[r²SCAN+D3(BJ)] C8H24Al2N2 (No. 14) (remark: doubtful: two programs disagree under rVV10): V/N = 8.8 Å^3/atom; vs measured: volume 9.71 Å³/atom (293 K, diffraction)
[PET-OMat-S (machine-learned potential)] RuCoIr2Si2 (No. 156): V/N = 13.2 Å^3/atom
[r2SCAN meta-GGA] NbBiCa2O6 (No. 12), -3% [010] uniaxial strain: V/N = 13.8 Å^3/atom
[MACE-MPA-0+D3(BJ) (machine-learned potential)] RuPbO3 (No. 11), under an applied pressure of 8 GPa: V/N = 12.3 Å^3/atom
[PET-OMat-S (machine-learned potential)] Co3MoSi4 (No. 146): V/N = 12.1 Å^3/atom
[r2SCAN meta-GGA] InBiCa2S5 (No. 36), under an applied pressure of 4 GPa: V/N = 22.1 Å^3/atom
[PET-OMat-S (machine-learned potential)] SrPt2Zn3 (P6/mmm): V/N = 18.9 Å^3/atom
[MACE-MPA-0 (machine-learned potential)] Cu4KS3 (No. 123), +1% biaxial strain parallel to (001): V/N = 18.1 Å^3/atom
[r2SCAN meta-GGA] Hf3SnO8 (P-4m2): V/N = 11.1 Å^3/atom
[DFT (PBEsol)] HgPb2S2Cl2 (No. 12): V/N = 28.5 Å^3/atom
[CHGNet 0.3.0+D3(BJ) (machine-learned potential)] AsS (No. 15), under an applied pressure of 3 GPa (remark: doubtful: it relaxed to a cell whose proportions differ from the given one's by over 8%): V/N = 19.7 Å^3/atom; vs measured: AsS (C2/c) at ambient pressure: volume 25.07 Å³/atom (diffraction)
[PET-OMAD-S (machine-learned potential)] Co2Ag2In3Sb3 (No. 156), under an applied pressure of 2 GPa: V/N = 20.2 Å^3/atom
[MACE-MPA-0 (machine-learned potential)] Hf4NbGa3 (I4/mmm): V/N = 18.7 Å^3/atom
[MS-B86bl] gamma-FeSi2, +0.5% biaxial strain parallel to (111): V/N = 12.9 Å^3/atom; vs measured: unstrained FeSi2 (P4/mmm): volume 12.47 Å³/atom (diffraction)
[PET-OMAD-S+D3(BJ) (machine-learned potential)] 2H-NiBaO3 (No. 194), +2% biaxial strain parallel to (11-20): V/N = 13.0 Å^3/atom; vs measured: unstrained NiBaO3 (P63/mmc): volume 13.20 Å³/atom (diffraction)
[TM] Rh2CaO6 (No. 162): V/N = 12.7 Å^3/atom
[SevenNet-l3i5 (machine-learned potential)] Zn5NiTi (No. 123): V/N = 15.3 Å^3/atom
[MACE-MPA-0 (machine-learned potential)] Sr2Cs4Cl4IBr3 (No. 38): V/N = 43.4 Å^3/atom
[DFT (PBEsol)] HfSiC2 (No. 160), +2.25% [0001] uniaxial strain: V/N = 13.1 Å^3/atom
[r2SCAN meta-GGA] Nb6C5S (No. 162): V/N = 12.0 Å^3/atom
[PET-MAD-S 1.6 (machine-learned potential)] AlGa2BP3Sb (No. 156), +1.5% biaxial strain parallel to (0001): V/N = 20.4 Å^3/atom
[rev-vdW-DF2] SnPt4S3Se7 (P3m1): V/N = 20.9 Å^3/atom
[DFT (PBEsol)] Hf2IrRhMn2Ga2 (P-4m2): V/N = 14.6 Å^3/atom
[r²SCAN+D3(BJ)] C17H22B10 (No. 2), under an applied pressure of 4 GPa: V/N = 7.6 Å^3/atom; vs measured: C17H22B10 (P-1) at ambient pressure: volume 9.63 Å³/atom (293 K, diffraction)
[MACE-MPA-0 (machine-learned potential)] InGaPAs (No. 17): V/N = 25.1 Å^3/atom
[HSE06+D3] C8H6Te2 (No. 14), under an applied pressure of 0.5 GPa: V/N = 13.3 Å^3/atom
[PET-MAD-S 1.6 (machine-learned potential)] ZnHg2Mg2Te5 (No. 160): V/N = 26.9 Å^3/atom
[r2SCAN meta-GGA] Hf2MgO5 (No. 63): V/N = 13.1 Å^3/atom
[HSE06 hybrid DFT] A15 SnV3, -1% biaxial strain parallel to (111): V/N = 14.8 Å^3/atom; vs measured: unstrained SnV3 (Pm-3n): volume 15.39 Å³/atom (diffraction)
[PET-OMat-S (machine-learned potential)] Mo4TaNi (No. 65): V/N = 15.5 Å^3/atom
[r²SCAN+D3(BJ)] C2H6Zn (P21/c): V/N = 9.2 Å^3/atom; vs measured: volume 10.61 Å³/atom (150 K, diffraction)
[rVV10] CH6BF4N3 (No. 160): V/N = 8.9 Å^3/atom; vs measured: volume 9.73 Å³/atom (diffraction)